First-principles data

MnPt in P4/mmm, tetragonal; LAK (remark: doubtful: it relaxed to a cell whose proportions differ from the given one's by over 8%); V/N: 15.5 Å^3/atom; vs experimental value: volume 14.66 Å³/atom (diffraction)
Co3Mn8Nb in P3m1, trigonal; DFT-PBEsol; V/N: 11.1 Å^3/atom
Al7As4Sb3 in R3, rhombohedral, uniaxially strained by +0.8% along [0001]; DFT (r2SCAN); V/N: 25.6 Å^3/atom
Ti2VSi3 in Amm2, +0.5% biaxial strain in the (010) plane; DFT-PBEsol; V/N: 13.8 Å^3/atom
InB4P2As3 in Imm2, orthorhombic; GFN1-xTB (tight binding) (remark: doubtful: it relaxed to a cell whose proportions differ from the given one's by over 8%); V/N: 14.2 Å^3/atom
SiSe in C2/m, monoclinic; rVV10; V/N: 26.4 Å^3/atom
SnMnInTlI6 in R3, rhombohedral; DFT (LDA); V/N: 36.4 Å^3/atom
rock-salt CrC, (001) plane strained biaxially by -3%; AM05; V/N: 7.8 Å^3/atom
CdI2-type FeBr2 in P-3m1, spins parallel; DFT (LDA); V/N: 22.4 Å^3/atom; vs experimental value: FeBr2 (P-3m1): volume 25.63 Å³/atom (293 K, diffraction)
Ni2Co9Fe in P3m1, trigonal; DFT-PBEsol; V/N: 10.4 Å^3/atom
Bi2SbTe4 in Imma, orthorhombic; hybrid DFT (HSE06); V/N: 34.9 Å^3/atom
Ga6InAs6Sb in R3m, rhombohedral; PET-OMat-S (machine-learned potential); V/N: 25.5 Å^3/atom
Zn2HgBe2Se5 in R3m, rhombohedral, uniaxially strained by +0.75% along [11-20]; PET-OMat-S (machine-learned potential); V/N: 22.4 Å^3/atom
Zn2AgKF6 in P4/mmm, tetragonal; PET-MAD-S 1.6 (machine-learned potential); V/N: 12.9 Å^3/atom
ordered HfPtS1.5Se2.5 in P3m1, trigonal, uniaxially strained by +1% along [1-100]; r²SCAN+D3(BJ); V/N: 22.5 Å^3/atom
AlCuTi4 in P4/mmm, tetragonal, (110) plane strained biaxially by +0.75%; DFT-PBEsol; V/N: 15.6 Å^3/atom
TiSrN2O8 in C2/c, monoclinic, (100) plane strained biaxially by -2.4%; DFT-PBEsol; V/N: 11.1 Å^3/atom
ordered Mo0.25W0.75Te2 in Pm, monoclinic; rVV10; V/N: 27.0 Å^3/atom
PdSi in Pm-3m, cubic, 3 GPa; DFT (LDA); V/N: 13.4 Å^3/atom; vs experimental value: PdSi (Pnma) at ambient pressure: volume 14.65 Å³/atom (diffraction)
C17H22B10 in P-1, triclinic, 1.5 GPa; MACE-MPA-0+D3(BJ) (machine-learned potential); V/N: 8.8 Å^3/atom; vs experimental value: C17H22B10 (P-1) at ambient pressure: volume 9.63 Å³/atom (293 K, diffraction)
MnIrNiAl in Pmmm; DFT (r2SCAN) (remark: doubtful: it relaxed to a cell whose proportions differ from the given one's by over 8%); V/N: 13.1 Å^3/atom
RuLa3Mg in Pm-3m, cubic, (001) plane strained biaxially by +0.5%; DFT-PBEsol; V/N: 32.7 Å^3/atom
Sr3SiO in Pnma; DFT-PBEsol; V/N: 24.9 Å^3/atom; vs experimental value: volume 25.54 Å³/atom (diffraction)
Heusler AlNi2Cr; DFT-PBEsol; V/N: 11.7 Å^3/atom
KLiMnCl6 in P312; HISS; V/N: 26.5 Å^3/atom
AuPF6 in Fm-3m, cubic; DFT (LDA); V/N: 16.1 Å^3/atom
NaKMg2BiSb in Aem2; hybrid DFT (HSE06); V/N: 30.8 Å^3/atom
Zn4NiY in F-43m, cubic; r²SCAN+rVV10; V/N: 15.5 Å^3/atom
Ga2In4Te3Se3 in P3m1, trigonal; r²SCAN+D3(BJ); V/N: 30.8 Å^3/atom
CsMnBiCl6 in P312; DFT (r2SCAN); V/N: 35.2 Å^3/atom
purple plague (AuAl2) in Fm-3m, +2% uniaxial strain along [110]; TM; V/N: 18.0 Å^3/atom; vs experimental value: unstrained AuAl2 (Fm-3m): volume 18.00 Å³/atom (diffraction)
Sr3V2O8 in C2, -0.8% biaxial strain in the (001) plane; PET-OMAD-S+D3(BJ) (machine-learned potential); V/N: 13.3 Å^3/atom; vs experimental value: unstrained Sr3V2O8 (R-3m): volume 14.10 Å³/atom (diffraction)